DFT results

We ran HSE06 on TaRu2In (space group Fm-3m) and found that its volume is 16 Å³/atom.

When Ca3La2 (space group C2/m) is calculated with PET-MAD-S 1.6 (machine-learned potential), the volume is 40 Å³/atom.

We ran MACE-MPA-0 (machine-learned potential) on VMnIrNi (space group Pmmm) (+1% uniaxial strain along [100]) and found that its volume is 13 Å³/atom.

When In6PAs2Sb3 (space group P3m1) is calculated with PET-MAD-S 1.6 (machine-learned potential), the volume is 31 Å³/atom.

We ran HSE06+D3 on In2TeSe (space group P-6m2) and found that its volume is 33 Å³/atom.

When Cu2ZnICl3 (space group Cm) is calculated with LDA, the volume is 22 Å³/atom.

When AuInSn (space group P42/mmc) is calculated with r2SCAN, the volume is 24 Å³/atom.

When CsTlHgS2 (space group P2/c) is calculated with HSE06, the volume is 39 Å³/atom.

We ran TM on cubic CsK2Sb and found that its volume is 39 Å³/atom.

We ran r2SCAN on Ir2PdZn3 (space group Cmmm) and found that its volume is 14 Å³/atom.

We ran r²SCAN+rVV10+SOC on Li2TlBiBr6 (space group R-3) and found that its volume is 32 Å³/atom.

We ran PET-MAD-S 1.6 (machine-learned potential) on TaVWRu (space group P4mm) (under uniaxial strain of -4.5% in the [110] direction) and found that its volume is 15 Å³/atom.

When Rb4OSe (space group P4/mmm) is calculated with r2SCAN, the volume is 34 Å³/atom.

When CsHS (space group P21/m) is calculated with r2SCAN, the volume is 31 Å³/atom.

When PdSe2F (space group C2221) is calculated with LDA, the volume is 18 Å³/atom.

When Ca2BiBr (space group R-3m) (under uniaxial strain of +2% in the [0001] direction) is calculated with r2SCAN, the volume is 33 Å³/atom.

When VOs (space group Pm-3m) is calculated with PET-OMat-S (machine-learned potential), the volume is 14 Å³/atom.

We ran LDA+SOC on beta-Sn (space group I41/amd) (under uniaxial strain of -0.5% in the [001] direction) and found that its volume is 26 Å³/atom. Experimentally, unstrained Sn (I41/amd) has a volume of 27.05 Å³/atom (diffraction).

When chalcopyrite CuGaTe2 (space group I-42d) (+3% uniaxial strain along [100]) is calculated with r2SCAN, the volume is 28 Å³/atom.

We ran HISS on Sn9C (space group R3m) and found that its volume is 31 Å³/atom.

When 2H-AgAlO2 is calculated with r2SCAN, the volume is 11 Å³/atom. Experiment gives it a volume of 11.09 Å³/atom (diffraction).

When MoSi2-type Ti2Zn (space group I4/mmm) is calculated with PBEsol, the volume is 16 Å³/atom.

We ran MACE-MPA-0 (machine-learned potential) on WGa3 (space group Pmm2) and found that its volume is 16 Å³/atom.

We ran LDA on InGaTe (space group P3m1) and found that its volume is 26 Å³/atom.

We ran r2SCAN on Cd2HgSe2Te (space group Cm) and found that its volume is 31 Å³/atom.

We ran LDA on Sc4AsSe3 (space group Cmmm) (+3% biaxial strain in the (001) plane) and found that its volume is 20 Å³/atom.

We ran LDA on Cs2RbNa3As2 (space group R-3m) and found that its volume is 36 Å³/atom.

When CsGeFBr2 (space group P21/m) is calculated with LDA, the volume is 27 Å³/atom.

When Zr2Pd2LiAg (space group Amm2) is calculated with HSE06, the volume is 18 Å³/atom.

We ran PET-OMAD-S (machine-learned potential) on Y3Rh2Ag (space group P4/mmm) ((001) in-plane biaxial strain of -1.5%) and found that its volume is 20 Å³/atom.

When PbGeAs2 (space group I-42d) is calculated with PBEsol, the volume is 25 Å³/atom.

We ran MACE-MPA-0 (machine-learned potential) on Sc3Te2Se (space group P-3m1) (under uniaxial strain of -1.5% in the [0001] direction) and found that its volume is 24 Å³/atom.